LiNiO2 (Pmmn)
functional: HSE06, on the structure from r2SCAN+U, of the electrons alone, at long wavelengths
refractive index (RI): 2.406
double refraction: 0.618

MoOs4B5 (P-6m2)
functional: DFT (r2SCAN)
ρ_calc: 14.43 g/cc
formation energy with respect to competing phases: 78 meV atom⁻¹
cohesive energy: 7.14 eV atom⁻¹
DOS at EF: 0.22 per eV per atom

RhSiSe (P2_1/c), carriers: holes
functional: hybrid DFT (HSE06)
mh* in the lightest direction (HSE06): 0.25 m0
maximum effective mass of holes over all directions with the HSE06 hybrid functional: 1.54 m0
assured hole density-of-states effective mass (HSE06): 0.85 m0
HSE06 hole complexity factor: 3.8
assured hole Fermi surface complexity factor (HSE06): 3.8
smallest HSE06-calculated vertical energy distance from the hole band to the next band near the VB edge: 0.02 eV

Y9HgTaW5O32 (P2)
functional: DFT (PBEsol)
net magnetization: 0.00 μB per atom

TaON (Pbca)
functional: DFT (r2SCAN)
average volume per atom: 12.1 A^3/atom
experiment: TaON (P21/c): volume = 10.76 Å³/atom (diffraction)

MgZr3Tc8 (P3m1)
functional: DFT (r2SCAN)
net magnetization: 0.00 μB per atom

PbLa2Te4 (I-42d), (112) surface
functional: r2SCAN+rVV10
γ_surf: 0.53 J/m^2

KZn13 (Fm-3c)
functional: DFT (r2SCAN)
formation enthalpy: -0.10 eV atom⁻¹